Crystal, Symmetry, Case, experiment, Functional, Remark, Result
trigonal GeS2, "P3_121, trigonal", biaxially strained by +1.5% in the (0001) plane, unstrained GeS2 (I-42d): volume = 22.88 Å³/atom (diffraction), HISS, -, volume per atom 23.5 Å³/atom
tetragonal RhPtNi2Ge2, "P4mm, tetragonal", -, -, PBEsol, -, formation energy from the elements -0.45 eV atom⁻¹
orthorhombic Ir5Si, "Cmmm, orthorhombic", -, -, optB88-vdW, -, electronic DOS in a window of about ±0.2 eV centered on the Fermi energy 0.825 states/eV per atom
tetragonal AlNiP, "P4/nmm, tetragonal", -, -, PBEsol, -, volume per atom 13.0 Å³/atom
orthorhombic ordered TiSi0.5Ge0.5, "Amm2, orthorhombic", -, -, LAK, -, volume per atom 15.7 Å³/atom
YScIn2N4, I-4m2, -, -, r2SCAN, doubtful, hole eff. mass (directional harmonic avg.) 0.818 m_e
cubic Ti6GaSi, "Pm-3, cubic", -, -, r2SCAN, -, volume per atom 15.8 Å³/atom
orthorhombic Sc2Se2Te, "Immm, orthorhombic", -, -, PBEsol, -, electron effective mass m* 0.41 m_e